## TiTaW2 (P4mm)
EAM (force field) results
G_Hill: 98.20 GPa
VRH Young's modulus: 255.4 GPa
elastic constant C11: 321.9 GPa
elastic constant C12: 163.3 GPa
elastic constant C13: 166.8 GPa
elastic constant C33: 286.1 GPa

## ordered Sr0.75Ca0.25 (Pm-3m)
PBEsol results
G_Hill: 6.68 GPa
VRH Young's modulus: 17.21 GPa
highest Γ-point phonon frequency of the simulation cell: 126.2 cm^-1
mixing energy relative to Ca and Sr in the Fm-3m structure: 11.70 meV per atom
Poisson's ratio (Hill): 0.287

## auricupride (AuCu3)
PET-OMAD-S (machine-learned potential) results
G_Hill: 48.43 GPa
VRH Young's modulus: 131.3 GPa
elastic constant C11: 191.4 GPa
elastic constant C12: 130.9 GPa
elastic constant C44: 66.40 GPa
Poisson's ratio (Hill): 0.355
measured: C11 = 190.7 GPa (fcc, single crystal, ordered), C12 = 138.3 GPa (fcc, single crystal, ordered), C44 = 66.3 GPa (fcc, single crystal, ordered); AuCu3 (fcc, Fm-3m): Young's modulus = 114.74 GPa (polycrystal)

## coloradoite (mercury(II) telluride), at a pressure of 2 GPa
PBEsol results
G_Hill: 13.00 GPa
VRH Young's modulus: 36.05 GPa
elastic constant C11: 61.94 GPa
elastic constant C12: 48.05 GPa
elastic constant C44: 19.76 GPa
Poisson's ratio (Hill): 0.386
measured: HgTe (F-43m) at ambient pressure: shear modulus = 14.7 GPa, Young's modulus = 39.4 GPa (290 K, Hill average from single-crystal stiffnesses), C12 = 36.76 GPa (single crystal, 290 K, ultrasonic), C44 = 22.2 GPa, Poisson's ratio = 0.344 (isotropic average of measured elastic constants); HgTe (zincblende, F-43m) at ambient pressure: C11 = 54.8 GPa (290 K)